DFT results

When TlHfS₂ (P6₃/mmc) is calculated with r2SCAN meta-GGA, the share of sunlight that a flat surface absorbs is 59 % and the transmittance of daylight through a film 200 nm thick is 1 %.
We ran HSE06 hybrid DFT on CsKNa₂Te₂ (P4mm) and found that its theoretical least direct gap is 2.80 eV.
We ran r2SCAN meta-GGA on NiAs-type CuSn (P63/mmc) and found that its volume is 18.6 Å³ per atom. Experiment gives it a volume of 19.33 Å³/atom (diffraction).
When LaAgCdP₂ (P3m1) is calculated with r²SCAN+rVV10 (remark: without LO-TO splitting), the highest zone-center phonon is 287 cm⁻¹.
When VMnGe (F-43m) is calculated with r2SCAN meta-GGA, the volume is 16.2 Å³ per atom.
We ran r²SCAN+rVV10 on MgWO4 (P21212) and found that its formation energy is -2.59 eV per atom. Measurements on MgWO4 (P2/c) find a formation enthalpy of -345.2 kcal/mol (298 K).
We ran r²SCAN+rVV10 on CsIBr₂ (Cmcm) and found that its density is 4.26 g/cm³, its energy above competing phases is 52 meV/atom and its cohesive energy is 2.38 eV/atom. In experiments on CsIBr2 (Pnma), the density is 4.25 g/cm³ (298 K).
We ran r2SCAN meta-GGA on Li₃Ca₄IrN₄ (Pmmm) and found that its energy above competing phases is 3 meV/atom and its cohesive energy is 4.05 eV/atom.
We ran r²SCAN+rVV10 on K₂BrClF₂ (Cmcm) and found that its density is 2.13 g/cm³ and its cohesive energy is 3.03 eV/atom.
When CrSe (Cccm) is calculated with r²SCAN+rVV10, the largest atomic moment is 3.54 μB and the magnetisation is 1.05 T. Experimentally, CrSe (P63/mmc) has an ordered moment of 2.9 μB (powder, for Cr, in the basal plane, neutron diffraction).
We ran DFT-LDA on BaAg₂GaAs (I4mm) and found that its volume is 21.4 Å³ per atom.
We ran r²SCAN+rVV10 on BaAlSn (P-6m2) and found that its magnetic moment is 0.00 μB per atom.
When K₂Te (Pnma) is calculated with a learned potential, Reuss's bound at 300 K, on a structure that the potential relaxed and DFT didn't, the Reuss bulk modulus at 300 K by a learned potential is 13.1 GPa.
We ran Boltzmann equation in r²SCAN on Th₂(CN₂)N₂ (P-3m1) (temperature: 300) and found that its mean lattice thermal conductivity in r2SCAN at 300 K is 9.1 W/(m K).
We ran r2SCAN meta-GGA on TiFeSb (F-43m) and found that its formation energy is -0.36 eV per atom.
We ran DD-RSH-CAM with spin-orbit coupling on GeCl3 (R-3) and found that its theoretical band gap is 6.98 eV.
When ThCl₂ (P-3m1) is calculated with DFT (PBEsol), the phonon-limited resistivity at 300 K is 26.7 μΩ cm.
We ran DFT (PBEsol) on Sr₂TaReO₆ (Fm-3m) (wavelength: 633, thickness: 10) and found that its yellowness b* is 45, its chroma C* is 46, its share of sunlight that a flat surface absorbs is 54 %, its share of daylight that a film 10 nm thick passes is 56 % and its width of the hyperbolic range of photon energy is 0.00 eV.
When elpasolite Cs2NaScF6 (Fm-3m) is calculated with the Bethe-Salpeter equation (on r²SCAN's bands), the binding energy of the lowest singlet exciton by the Bethe-Salpeter equation is 3.259 eV, the height of the first bright exciton above the lowest singlet is 286 meV, the total oscillator strength of the first bright exciton is 0.75 per nm³, the best-polarised oscillator strength of the first bright exciton is 0.8 per nm³ and the height of the lowest singlet exciton above the lowest triplet is 212.7 meV.
When FeCu₃ (P4/mmm) is calculated with r2SCAN meta-GGA, the formation energy is 0.18 eV per atom.
We ran r2SCAN meta-GGA on BaNdGaO4 (P212121) and found that its volume is 14.8 Å³ per atom. In experiments on BaNdGaO4 (P212121), the volume is 14.85 Å³/atom (diffraction).
We ran HSE06 hybrid DFT on Ge3SiO8 (Cmmm) and found that its volume is 8.9 Å³ per atom.
When La₂Te₂S (Cmc2₁) is calculated with r²SCAN+rVV10, the density is 5.66 g/cm³, the energy above competing phases is 41 meV/atom and the cohesive energy is 5.38 eV/atom.
We ran r²SCAN+rVV10 on KLiBe₂F₆ (I4₁/a) and found that its static dielectric constant is 5.3.